Simulation summary

| formula | symmetry | functional | remark | result | measured |
|---|---|---|---|---|---|
| CoOs3 | Pm-3m | r2SCAN+DMFT at 600 K with a fixed double counting, paramagnetic, with an assumed rate for phonons | with mostly assumed scattering | ρ_DMFT(600 K) 10 uOhm cm; Seebeck coefficient S at T = 600 K from dynamical mean-field theory -4.7 μV/K | - |
| AgHgTeCl | Pbam | strained cells' stresses (r2SCAN+rVV10) | - | longitudinal elastic constant c_l (input to AMSET) 31 GPa | - |
| Bi24V2O41 | P222 | r2SCAN meta-GGA | - | high-frequency dielectric constant 5.60; wavenumber of the lowest optical phonon at the Γ point 21 cm-1; maximum phonon frequency ω_max at Γ (with NAC) 819 cm-1; mean polar phonon frequency 48 cm-1 | - |
| BiS2 | C2/m | HSE06+D3 | - | theoretical band gap 1.6 eV | optical gap 1.1 eV (at an unstated temperature, by UV-Vis-NIR spectroscopy) |
| YBO2Se | Cmc2_1 | r2SCAN+rVV10 | - | volume per atom 19 Å3/atom | - |
| CdBeSe2 | Pna21 | Boltzmann equation in r2SCAN+rVV10 | - | off-diagonal share of the lattice thermal conductivity at room temperature from r2SCAN Boltzmann transport 1.80 %; lattice thermal conductivity anisotropy ratio κ_max/κ_min at room temperature (BTE, r2SCAN) 1.19; κ_lat along the lowest-conductivity axis (T = 300 K, BTE, r²SCAN) 6.00 W/mK; average phonon linewidth-to-frequency ratio at room temperature from the Boltzmann transport equation with r2SCAN 0.90 %; average lattice thermal conductivity at room temperature from the Boltzmann transport equation with r2SCAN 6.55 W/mK | - |
| AgZn2InSe4 | I-42m | an optimally tuned hybrid (PBE-based) | - | tuned fraction of short-range exact exchange 32.3 %; position variance ⟨r²⟩ − ⟨r⟩² of the tuning Wannier function 2.73 Å² | - |
| MgTeO4 | P2/c | HSE06 hybrid DFT | - | theoretical band gap 3.8 eV | - |
| La2CuGa | Pmmn | the RPA on the volume (on r2SCAN's orbitals) | - | volume in the random-phase approximation 25.09 Å3/atom | - |
| MgSb2O6 | P42/mnm | r2SCANh | - | high-frequency dielectric constant 3.64; wavenumber of the lowest optical phonon at the Γ point 116 cm-1; maximum phonon frequency ω_max at Γ (with NAC) 823 cm-1 | - |
| Y3MgAl | Cmcm | r2SCAN meta-GGA | - | ΔE_f -0.2 eV per atom | - |
| (001)-oriented Hf4WN4 surface | I4/m | r2SCAN meta-GGA | - | E_surf 1.9 J m⁻² | - |